At the DFT-PBEsol level, FeCu9Zn2 (P4/mmm) shows a density of states within about 0.4 eV of the Fermi level of 0.546 states/eV per atom, a spin polarisation near the Fermi level of -39.34 % and a largest spin moment on one atom of 2.684 μB.
At the r2SCAN+D3(BJ) level, SnPt2Se6 (C2/m) (+1% uniaxial strain along [010], other dimensions held) (remark: doubtful: a control may not isolate what it is meant to, or may not be quite as described) shows a mean electron mass of 0.43 m_e.
According to PBEsol+DMFT, Pb<sub>2</sub>FeNbO<sub>6</sub> (Fm-3m) (+2.4% uniaxial strain along [110], other dimensions held) (remark: not the ground state) has a largest lasting moment of a d shell in the paramagnet of 4.694 μB and a largest instantaneous moment of a d shell of 4.723 μB.
According to DFT-r2SCAN, CuIn<sub>4</sub>AlTe<sub>8</sub> (P-42m) has an energy of formation of -0.45 eV/atom.
According to DFT-r2SCAN, In<sub>4</sub>AsSb<sub>3</sub> (I-42m) has an energy of formation of -0.27 eV/atom.
At the PET-OMat-S (machine-learned potential) level, VFe2Al (Fm-3m) (+1% biaxial strain in the (001) plane, other dimensions held) shows an energy relative to the unstrained cell of 3.634 meV/atom and a mean in-plane stress, positive in tension of 4.944 GPa.
According to DFT-HSE06, Ni<sub>8</sub>SbP<sub>2</sub> (C2/m) has an energy of formation of -0.40 eV/atom.
According to DFT-HSE06, Rh<sub>4</sub>Ni<sub>3</sub>PtGe<sub>4</sub> (P-43m) has a calculated band gap of 0.00 eV.
According to DFT-HSE06, LaBi<sub>2</sub>O<sub>4</sub>Cl (P4/mmm) (+1% biaxial strain in the (001) plane) has a calculated band gap of 2.09 eV. Experimentally, unstrained LaBi2O4Cl (P21/c) has a band gap of 2.79 eV (powder, optical absorption edge).
At the DFT-PBEsol level, Ru<sub>2</sub>CoNiSi<sub>4</sub> (Cmmm) (+1.5% biaxial strain in the (010) plane, other dimensions held) shows an energy relative to the unstrained cell of 8.090 meV/atom and a mean in-plane stress, positive in tension of 7.271 GPa.
According to HSE06+D3(BJ), CH<sub>3</sub>Br (P2<sub>1</sub>/c) (remark: doubtful) has a hole mass (harmonic mean over directions) of 2.976 m_e.
At the DFT-PBEsol level, In<sub>6</sub>BSb<sub>7</sub> (R3) shows a shear modulus (Hill average) of 22.66 GPa, a Young's modulus (Hill average) of 58.56 GPa, an elastic constant C11 of 80.79 GPa, an elastic constant C12 of 31.72 GPa, an elastic constant C13 of 27.70 GPa and an elastic constant C33 of 86.99 GPa.
According to DFT-r2SCAN, Co4In3Sn3 (P2/c) has an energy of formation of 0.10 eV/atom.
At the DFT-HSE06 level, Fe<sub>7</sub>Pd<sub>9</sub> (I4/mmm) (+1% biaxial strain in the (110) plane) (remark: not the ground state) shows a density of states within about 0.4 eV of the Fermi level of 0.198 states/eV per atom, a spin polarisation near the Fermi level of 8.71 % and a largest spin moment on one atom of 3.558 μB.
At the MACE-MPA-0 (machine-learned potential) level, SrB<sub>2</sub>PbO<sub>6</sub> (R-3) (-1.5% biaxial strain in the (0001) plane) shows a volume of 13.0 Å³/atom.
According to HSE06+D3(BJ), 4Hb-TaS2 (P63/mmc) (+1.5% biaxial strain in the (0001) plane, other dimensions held) has a density of states within about 0.4 eV of the Fermi level of 0.433 states/eV per atom.
According to SCAN, Si3Ge4 (C2/m) (at 2 GPa) has a calculated smallest direct gap of 1.161 eV.
At the DFT-r2SCAN level, AgCd<sub>2</sub>GaO<sub>4</sub> (Fmm2) shows a reflectance at 589 nm of 13.39 %, a refractive index at 589 nm of 2.038, an extinction coefficient at 589 nm of 0.427, a refractive index at 193 nm of 1.884 and an extinction coefficient at 193 nm of 0.589.
According to r2SCAN+rVV10, CoCuAl<sub>2</sub> (Cmme) has a volume of 12.1 Å³/atom.
According to r2SCAN+rVV10, HgPbZn<sub>2</sub>S<sub>3</sub>Se (Cm) (on the lattice of CdHgZn2S3Se) has a mean electron mass of 0.24 m_e.
According to DFT-r2SCAN, Cd3Zn2Se3Te2 (R3m) (at 2 GPa) has a density of states within about 0.2 eV of the Fermi level of 0.212 states/eV per atom.
At the r2SCAN+D3(BJ) level, CaCuO2 (Cmmm) (+1% uniaxial strain along [001]) shows a density of states within about 0.2 eV of the Fermi level of 0.272 states/eV per atom.
According to DFT-PBEsol, rock-salt ZnS (Fm-3m) (started as rocksalt) has a density of states within about 0.2 eV of the Fermi level of 0.245 states/eV per atom, a mean Fermi velocity of 3.658 10⁵ m/s and an energy relative to the wurtzite structure of 268.4 meV/atom.
At the HSE06+D3 level, C<sub>6</sub>H<sub>4</sub>ClNO<sub>2</sub> (P-1) (at 1.5 GPa) shows a volume of 10.2 Å³/atom. In the lab, C6H4ClNO2 (P-1) at ambient pressure shows a volume of 11.04 Å³/atom (90 K, diffraction).